crystal & space group & case & observed & method & remark & result \\
\hline
monoclinic CrKAs$_2$O$_7$ & C2, monoclinic & - & - & GGA-PBE & doubtful: it includes the strain energy of another functional's geometry & formation energy -1.37 eV per atom \\
PdNi5GeSi5 & Pmm2 & - & - & WC & - & density of states within about 0.4 eV of the Fermi level 0.285 states/eV per atom \\
KSn2 & Fd-3m & - & - & SevenNet-0 (machine-learned potential) & - & formation energy -0.22 eV per atom \\
SnO & - & 2D sheet & - & HSE06@PBE & - & calculated smallest direct gap 4.162 eV \\
orthorhombic WNbTa$_2$O$_8$ & Imm2, orthorhombic & +1.6% (001) biaxial strain & - & GGA-PBEsol & - & lattice constant a 7.064 Å; lattice constant b 7.067 Å; lattice constant c 5.623 Å; density 9.069 g/cm³; mean distance to the nearest neighbour 2.014 Å; longest distance from O to its first shell of neighbours 2.118 Å \\
Ti3NiSi4 & Pm & +2% biaxial strain in the (001) plane, other dimensions held & - & PET-MAD-S 1.6 (machine-learned potential) & - & energy relative to the unstrained cell 11.88 meV/atom; mean in-plane stress, positive in tension 6.380 GPa \\
α′-InAg$_3$ & Pm$\bar{3}$m, cubic & +3% uniaxial deformation along [001] & - & GGA-PBE & doubtful: the k-mesh, or the interpolation on it, may be too coarse & density 9.567 g/cm³; mean distance to the nearest neighbour 2.953 Å; shortest distance from In to its first shell of neighbours 2.953 Å; longest distance from In to its first shell of neighbours 3.020 Å; mean transverse strain -1.418 % \\
rhombohedral BaTiO3 & R3m & -1.6% uniaxial strain along [0001] & unstrained BaTiO3 (phase not stated): electron mass 10 m_e (smallest effective mass, slightly oxygen-deficient) & GGA-PBE & - & mean electron effective mass 1.55 electron masses \\
monoclinic Pb$_2$CGe & Cm, monoclinic & -1% (100) biaxial strain & - & LDA & doubtful & density of states within about 0.4 eV of the Fermi level 0.321 states/eV per atom \\
orthorhombic In$_3$Ag$_3$Au$_2$ & Pmm2, orthorhombic & -4.5% uniaxial deformation along [100] & - & GGA-PBEsol & - & density of states within about 0.2 eV of the Fermi level 0.308 states/eV per atom; uniaxial stress, positive in tension -1.508 GPa \\
monoclinic Al$_3$GaAs$_4$ & Cm, monoclinic & - & - & GGA-PBE & - & hole mass (harmonic mean over directions) 0.236 m_e \\
ZrPt3S4Se4 & P2/m & - & - & HSE06@PBE & - & calculated band gap 0.53 eV \\
ScAl2F9 & P4/mmm & - & - & GGA-PBEsol & - & hole mass (harmonic mean over directions) 2.724 m_e \\
cubic Si$_5$Ge$_3$ & P$\bar{4}$3m, cubic & -1% (110) biaxial strain & - & GFN1-xTB (tight binding) & - & volume 22.5 Å³ per atom \\
MoWTe$_4$ & - & 2D sheet, +1% uniaxial strain along the shortest lattice vector & - & GGA-PBE & - & work function 4.46 eV \\
tetragonal FeMnSr$_2$O$_6$ & P4/mmm, tetragonal & +1.6% (100) biaxial strain & - & HSEsol & - & largest spin moment on one atom 3.604 μB \\
Ba2ZrSnSe6 & P4/mmm & - & - & MACE-MPA-0 (machine-learned potential) & without LO-TO splitting & highest zone-center phonon frequency 183 cm⁻¹ \\
B1 AlAs & - & -3% (001) biaxial strain & - & GGA-PBE & doubtful & energy relative to the unstrained cell 21.74 meV/atom \\
wurtzite InSb & - & - & InSb (F-43m): shear modulus 22.1 GPa (isotropic average of measured elastic constants); InSb (zincblende, F-43m): Young's modulus 61.9 GPa (isotropic polycrystal average) & revPBE+D3(BJ) & doubtful & shear modulus (Hill average) 17.50 GPa; Young's modulus (Hill average) 46.31 GPa; elastic constant C11 67.87 GPa; elastic constant C12 37.24 GPa; elastic constant C13 23.96 GPa; elastic constant C33 87.11 GPa \\
WMoS2Se2 & Cm & -0.5% biaxial strain in the (100) plane & WMoS2Se2 (alloy, P63/mmc): optical gap 1.74 eV (nanostructure, UV-Vis absorbance) & LDA & - & calculated band gap 0.77 eV \\
tetragonal ZrHfSr$_2$O$_6$ & P4/mmm, tetragonal & - & - & GGA-PBEsol & - & lowest optical phonon at the zone centre (negative if imaginary) -62.99 cm⁻¹; mean electronic relative permittivity 4.535; long-wavelength refractive index (mean over directions) 2.130; birefringence (extraordinary less ordinary index) -0.001 \\
cubic Ni$_6$Ho$_3$Ge$_2$ & Im$\bar{3}$m, cubic & - & - & GGA-PBE & - & lattice constant a 8.819 Å \\
orthorhombic CrSb$_2$ & Fdd2, orthorhombic & - & CrSb2 (loellingite, Pnnm): density 7.24 g/cm³ & GGA-PBE & - & lattice constant a 12.05 Å; lattice constant b 13.83 Å; lattice constant c 6.641 Å; density 7.097 g/cm³; mean distance to the nearest neighbour 2.699 Å \\
SnZn2PSb & P4mm & - & - & GGA-PBE & - & density 5.299 g/cm³; mean distance to the nearest neighbour 2.723 Å; lattice constant a 4.093 Å; lattice constant c 7.526 Å; mean distance from the Sn site to its 5 nearest neighbours 3.063 Å \\